Computed values

| compound | space group | system | measured | method | remark | result |
|---|---|---|---|---|---|---|
| Na4H3F | P4/mmm | (110) surface, 4.7 Å film | - | PBE | - | computed direct band gap 3.578 eV |
| TiO$_{2}$ | - | slab cut parallel to the (001) plane, thickness ~9 Å, Se replacing the outermost O atoms | - | PBE | - | IP 6.6 eV |
| fluorite-type TiH$_{2}$ | - | (1 1 1) slab, thickness t = 10.2 Å | - | r2SCAN | - | surface energy γ 1.4 J m⁻² |
| AlN | - | (10$\bar{1}$0) slab, thickness t = 5.4 Å | bulk AlN (2H, P63mc): band gap 6.2 eV (300 K) | HSE06 | - | computed direct band gap 3.807 eV |
| GeBiSb$_{3}$Te$_{7}$ | P3m1, No. 156 | - | - | rev-vdW-DF2 | - | lattice parameter a 4.322 Å; c 23.72 Å |
| SnSiO4 | P21/c | (010) surface, 6.8 Å film | - | PBEsol | - | conduction band minimum below the vacuum level 5.8 eV |
| FeTi2S4 | C2/m | - | - | PBEsol | - | shortest interatomic distance 2.256 Å |
| Sn$_{3}$GeO$_{8}$ | Immm, No. 71 | neutral missing O atom ($\mathrm{v_{O}}$) (site 3 of 3), supercell of 24 atoms | - | PBE | - | computed max. energy gap near E$_{F}$ 0.561 eV; computed E$_{gap}$ (HOMO-LUMO) 0.561 eV |
| IrCo$_{6}$ | C2/m, No. 12 | (1 0 0) slab, thickness t = 4.1 Å | - | PBEsol | - | work function 4.7 eV |
| Sn$_{3}$GeSi$_{2}$N$_{8}$ | Pm, No. 6 | - | - | PBE | - | electron effective mass m* 0.24 m_0 |
| MoSeTe | - | two-dimensional crystal | - | LDA | doubtful | IP 5.1 eV |
| VCoSi | Pnma, No. 62 | (1 0 0) slab, thickness t = 11.8 Å | - | MACE-MPA-0 (machine-learned potential) | - | surface energy γ 2.9 J m⁻² |
| alpha-GeTe | - | Sb incorporated on the Te sublattice ($\mathrm{Sb_{Te}}$), doped at 1 in 16, biaxially strained by +1.6% in the (0001) plane | - | PBEsol | - | lattice parameter a 4.230 Å; c 10.21 Å; average distance from the dopant site to its 6 nearest neighbors 2.916 Å; change in average atomic volume -1.268 % |
| Cu3Au-type Sc$_{3}$In | - | (1 1 1) slab, thickness t = 7.7 Å | - | PET-MAD-S 1.6 (machine-learned potential) | - | surface energy γ 1.3 J m⁻² |
| TiNiSi$_{4}$ | R$\bar{3}$m, No. 166 | - | - | LAK | - | near-Fermi-level density of states (DOS, window half-width ≈ 0.4 eV) 0.307 states/eV per atom |
| mitrofanovite Pt$_{3}$Te$_{4}$ | - | Br incorporated on the Te sublattice ($\mathrm{Br_{Te}}$) (site 2 of 2), site fraction 1/16 | - | LDA | - | near-Fermi-level density of states (DOS, window half-width ≈ 0.4 eV) 0.378 states/eV per atom |
| CsHgSb | P6$_{3}$/mmc, No. 194 | Sn incorporated on the Sb sublattice ($\mathrm{Sn_{Sb}}$), 25% Sn doping | - | r2SCAN | doubtful: the moment doesn't fit the electron count, so bands are partly filled on this k-mesh | total spin moment m$_{s}$ of the cell 0.554 μB; max. atomic spin moment m$_{s}$ 0.180 μB |
| GeCSi10 | P1 | neutral Si vacancy (site 9 of 10), 36-atom cell, from the pure elements | - | r2SCAN | doubtful: it includes the strain energy of another functional's geometry | formation energy 3.6 eV |
| alpha-SnSe | Pnma, No. 62 | two-dimensional crystal, 1L | bulk SnSe (orthorhombic (GeS-type, Pnma)): smallest direct gap 1.07 eV (single crystal, 20 K, photoreflectance) | HSE06@PBE | - | computed direct band gap 1.454 eV |
| Mg$_{2}$YB$_{6}$ | P2/m, No. 10 | Lu incorporated on the Y sublattice ($\mathrm{Lu_{Y}}$), site fraction 1/4 | - | optB88-vdW | doubtful: it includes the strain energy of another functional's geometry | substitutional energy -0.4 eV |
| HfTe$_{2}$ | - | neutral Te on the Hf site ($\mathrm{Te_{Hf}}$) in a sheet, 36-atom supercell, Hf-rich conditions | - | PBEsol | - | formation energy 4.4 eV |
| Ni3Al4 | C2/m | (001) surface, 9.1 Å film | - | BLYP | doubtful: it includes the strain energy of another functional's geometry | surface energy γ 1.0 J m⁻² |
| V$_{12}$CdHgGe$_{2}$ | Fm$\bar{3}$, No. 202 | - | - | PBEsol | doubtful | near-Fermi-level density of states (DOS, window half-width ≈ 0.4 eV) 1.383 states/eV per atom |
| chalcopyrite CuGaTe$_{2}$ | - | (1 1 0) slab, thickness t = 4.3 Å | - | PBE | - | surface energy γ 0.2 J m⁻² |
| Al8As7Bi | Pmm2 | Ga substituting for Al (site 4 of 6), 1 in 16 | - | PET-OMat-S+D3(BJ) (machine-learned potential) | - | substitutional energy 0.2 eV |
| Sn$_{3}$Te$_{2}$ | P2$_{1}$/m, No. 11 | (0 1 0) slab, thickness t = 4.0 Å | - | PBE | - | surface energy γ 0.1 J m⁻² |
| CsCl-type CsBr | Pm-3m | - | electronic permittivity 2.78, refractive index 1.667 (at 5000 nm) | PBE | - | orientationally averaged electronic relative permittivity ε$_{r}$,∞ 3.134; directionally averaged long-wavelength refractive index 1.770; double refraction (n$_{e}$ − n$_{o}$) 0.000 |
| Sn$_{3}$Ag$_{4}$In$_{5}$ | Cm, No. 8 | - | - | PET-MAD-S 1.6 (machine-learned potential) | - | Debye temperature Θ$_{D}$ from the average sound velocity 163.2 K |
| W3MoSi8 | Cmmm | (010) surface, 3.9 Å film | - | r2SCAN | - | average nearest-neighbor distance 2.494 Å; separation of the film's two opposite outermost atomic planes 2.470 Å; shortest interatomic distance 2.437 Å |
| SnZnTe2 | R3m | sheet, 2 layers | - | rev-vdW-DF2 | doubtful | IP 4.3 eV |
| Ca2PbF6 | P-3m1 | (10-10) surface, 13.9 Å film | - | PBE | - | IP 6.7 eV |
| Cs$_{2}$IBr | P4/mmm, No. 123 | Se incorporated on the Br sublattice ($\mathrm{Se_{Br}}$), site fraction 1/8 | - | PBE | - | total spin moment m$_{s}$ of the cell 1 μB; max. atomic spin moment m$_{s}$ 0.979 μB |